Calculated properties

crystal, symmetry, case, method, remark, result, lab value
Hf2 O6 Sn1 Sr1, Pmm2, -, PBE, doubtful, c-axis lattice parameter 4.238 Å, -
10H-ZnS, -, biaxially strained by +3% in the (10-10) plane, PBE, -, c-axis lattice parameter 32.40 Å; ρ_calc 3.861 g/cm^3; average nearest-neighbour interatomic distance 2.367 Å; shortest Zn–X distance (X in the first shell) 2.367 Å; maximum distance from Zn to its first-shell neighbors 2.409 Å; relative change in the (10-10) interplanar spacing -2.199 %, "unstrained ZnS (phase not stated): density = 4.09 g/cm³ (298 K, CVD); unstrained ZnS (wurtzite 10H, P63mc): a = 3.824, c = 31.2 Å"
Bi1 H6 Na1, R-3, -, PBE, -, c-axis lattice parameter 14.93 Å; ρ_calc 3.551 g/cm^3; average nearest-neighbour interatomic distance 1.961 Å; shortest Bi–X distance (X in the first shell) 1.914 Å; maximum distance from Bi to its first-shell neighbors 1.914 Å, -
delta2-MoN, -, biaxially strained by +1.5% in the (10-10) plane, PBE, -, c-axis lattice parameter 5.770 Å; ρ_calc 8.885 g/cm^3; average nearest-neighbour interatomic distance 2.191 Å; shortest N–X distance (X in the first shell) 2.191 Å; maximum distance from N to its first-shell neighbors 2.199 Å; relative change in the (10-10) interplanar spacing -1.053 %, unstrained MoN (hexagonal): density = 9.18 g/cm³ (theoretical (full) density)
cinnabar-type HgSe, -, biaxially strained by +1.5% in the (10-10) plane, PBEsol, -, c-axis lattice parameter 9.835 Å; ρ_calc 9.000 g/cm^3; average nearest-neighbour interatomic distance 2.547 Å; shortest Hg–X distance (X in the first shell) 2.545 Å; maximum distance from Hg to its first-shell neighbors 2.556 Å, "unstrained HgSe (sphalerite, F-43m): density = 8.25 g/cm³"
Ga1 In1 O3, R-3, uniaxial strain ∥ [11-20]: -4.5%, PBE, -, c-axis lattice parameter 14.47 Å; ρ_calc 6.726 g/cm^3; average nearest-neighbour interatomic distance 1.991 Å; shortest In–X distance (X in the first shell) 2.107 Å; maximum distance from In to its first-shell neighbors 2.365 Å; mean transverse normal strain 1.691 %, -
w-BN, P63mc, +0.5% biaxial strain in the (10-10) plane, PBEsol, -, c-axis lattice parameter 4.226 Å; ρ_calc 3.470 g/cm^3; average nearest-neighbour interatomic distance 1.560 Å; shortest N–X distance (X in the first shell) 1.560 Å; maximum distance from N to its first-shell neighbors 1.583 Å; relative change in the (10-10) interplanar spacing -0.105 %, "unstrained BN (wurtzite, P63mc): a = 2.55, c = 4.213 Å (after annealing), density = 3.49 g/cm³ (calculated from X-ray data)"
Fe2AsBr, R-3m, -, PBEsol, -, c-axis lattice parameter 16.83 Å, -
C1 Mo2 N1 Ti2, I-4m2, biaxially strained by +1.2% in the (100) plane, PBE, -, c-axis lattice parameter 8.630 Å; ρ_calc 6.688 g/cm^3; average nearest-neighbour interatomic distance 2.035 Å; shortest N–X distance (X in the first shell) 2.055 Å; maximum distance from N to its first-shell neighbors 2.148 Å; relative change in the (100) interplanar spacing -0.675 %, -
hexagonal MoP, -, uniaxial strain ∥ [11-20]: -1%, PBEsol, -, c-axis lattice parameter 3.178 Å; ρ_calc 7.496 g/cm^3; average nearest-neighbour interatomic distance 2.433 Å; shortest P–X distance (X in the first shell) 2.433 Å; maximum distance from P to its first-shell neighbors 2.439 Å; mean transverse normal strain 0.251 %, "unstrained MoP (P-6m2): a = 3.22, c = 3.19 Å, density = 7.271 g/cm³ (X-ray)"
14H-SiC, -, biaxially strained by +1% in the (10-10) plane, r2SCAN, -, c-axis lattice parameter 35.59 Å; ρ_calc 3.170 g/cm^3; average nearest-neighbour interatomic distance 1.888 Å; shortest C–X distance (X in the first shell) 1.887 Å; maximum distance from C to its first-shell neighbors 1.910 Å; relative change in the (10-10) interplanar spacing -0.295 %, "unstrained SiC (P3m1): a = 3.08, c = 35.277 Å (diffraction); unstrained SiC (hexagonal, P63mc): density = 3211 kg/m³ (298 K)"
TiWC, P3m1, -1% biaxial strain in the (10-10) plane, r2SCAN, -, c-axis lattice parameter 4.772 Å; ρ_calc 10.90 g/cm^3; average nearest-neighbour interatomic distance 2.108 Å; shortest Ti–X distance (X in the first shell) 2.101 Å; maximum distance from Ti to its first-shell neighbors 2.118 Å; relative change in the (10-10) interplanar spacing 0.745 %, -